DFT results

M-YTaO$_4$ was studied in SCAN (remark: doubtful: it includes the strain energy of another functional's geometry), where its enthalpy of formation equals -3.62 eV/atom. As measured, it has a formation enthalpy of -2067 kJ/mol (powder, 298 K, oxide melt solution calorimetry). rhombohedral CsIF$_6$ [R$\bar{3}$] was studied in DFT (LDA) (remark: doubtful: it includes the strain energy of another functional's geometry), where its enthalpy of formation equals -2.25 eV/atom. trigonal MgCdHgS$_3$ [P3m1] was studied in DFT-PBEsol, where its lowest zone-center optical phonon frequency (negative if imaginary) equals 29.18 cm^-1. L21 ZrPd$_2$In was studied in PET-OMAD-S (machine-learned potential), where its bulk modulus K equals 142 GPa. monoclinic KLiZn$_3$O$_4$ [Cm] was studied in DFT-r2SCAN, where its enthalpy of formation equals -1.69 eV/atom. tetragonal ZrSiS [P4/nmm] was studied in LDA (VWN), where its calculated band-gap energy equals 0.00 eV. Measurements on ZrSiS (P4/nmm) find a band gap of 0 eV (tetragonal layered, metallic, no gap). Within DFT-PBEsol, triclinic ordered Zn$_{0.75}$Cd$_{0.25}$S$_{0.25}$Se$_{0.5}$Te$_{0.25}$ [P1] (+1.6% strain applied along the [001] axis) is found to have a mean atomic volume of 24.3 Å³ per atom. Within HISS, rhombohedral ordered Ge$_{0.7}$Si$_{0.3}$ [R3m] is found to have a calculated direct band gap of 1.572 eV. alpha-V$_2$O$_5$ was studied in DFT-r2SCAN (remark: doubtful: two programs disagree under PBEsol), where its ε$_s$ equals 16.6. When V2O5 (Pmmn) is measured, the static permittivity is 13.84. tetragonal KCaSb [P4/nmm] was studied in PET-OMat-S (machine-learned potential), where its VRH shear modulus G equals 9.82 GPa, its aggregate Young's modulus Y (VRH) equals 25.11 GPa, its C11 equals 38.11 GPa, its C12 equals 4.83 GPa, its C13 equals 13.25 GPa and its C33 equals 30.71 GPa. rhombohedral W$_2$GaC [R3m] (+2.4% isotropic strain within the (0001) plane) was studied in rMS-RPBEl, where its mean atomic volume equals 13.4 Å³ per atom. Within rVV10, trigonal ordered In$_{0.375}$Ga$_{0.625}$Se$_{0.625}$S$_{0.375}$ [P3m1] (+1.5% isotropic strain within the (0001) plane) is found to have a mean atomic volume of 26.7 Å³ per atom.